compound, symmetry, case, expt., theory, remark, result
Cd2BiSbAs2O10, "P1, #1", -, -, DFT (PBEsol), -, volume 14.3 Å³ per atom
Mg2Sn2GeO8, "C2/m, #12", "gallium-for-tin substitution (GaSn), site fraction 1/4", -, OFR2, doubtful: it includes the strain energy of another functional's geometry, substitution energy 1.07 eV
Ba2BiTaO6, "C2/m, #12", "chromium-for-bismuth substitution (CrBi), site fraction 1/4", "Ba2BiTaO6 (R-3): band gap = 3.2 eV (film, 40 nm, optical absorption)", HSE06 hybrid DFT, -, theoretical widest gap near the Fermi level 2.645 eV; theoretical gap between filled and empty levels 2.645 eV; net spin moment of the cell 3 μB; largest spin moment on one atom 2.607 μB
MnNiF6, "R-3, #148", "(11-20) surface, 4.9-Å-thick slab", -, HSE06 hybrid DFT, -, electron affinity 7.62 eV
CoNi2InSb, "P-6m2, #187", "neutral missing antimony atom (VSb), 30-atom supercell", -, PBEsol+DMFT, -, largest lasting moment of a d shell in the paramagnet 1.138 μB; largest instantaneous moment of a d shell 1.705 μB
Fe2P2O7, C2/m, -, -, r2SCAN meta-GGA, -, net magnetic moment 0.73 μB per atom
Fe2PtNiN, "P4/mmm, #123", "cobalt-for-iron substitution (CoFe), site fraction 1/12", -, r2SCAN meta-GGA, -, substitution energy 0.36 eV
MgPb2S3, "Immm, #71", -, -, DFT-LDA, -, theoretical smallest direct gap 1.175 eV
Li6Nb2PO6, P1, far pair, -, r2SCAN+rVV10, doubtful, theoretical widest gap near the Fermi level 1.089 eV
BaSrF2, "R-3m, #166", -, -, PET-MAD-S 1.6 (machine-learned potential), -, elastic constant C44 18.14 GPa; Poisson's ratio (Hill average) 0.267; longitudinal speed of sound in a polycrystal 4.008 km/s; transverse speed of sound in a polycrystal 2.260 km/s; elastic Debye temperature 245.3 K
Ru2CoAl2, "I4/mmm, #139", "(001) surface, 7.0-Å-thick slab", -, PET-OMat-S (machine-learned potential), -, surface energy 1.25 J/m²
Cu6Zn3Sn3S8Se4, "Cm, #8", "cadmium-for-zinc substitution (CdZn) (site 1 of 3), site fraction 1/6", -, optB88-vdW, doubtful: it includes the strain energy of another functional's geometry, substitution energy 0.35 eV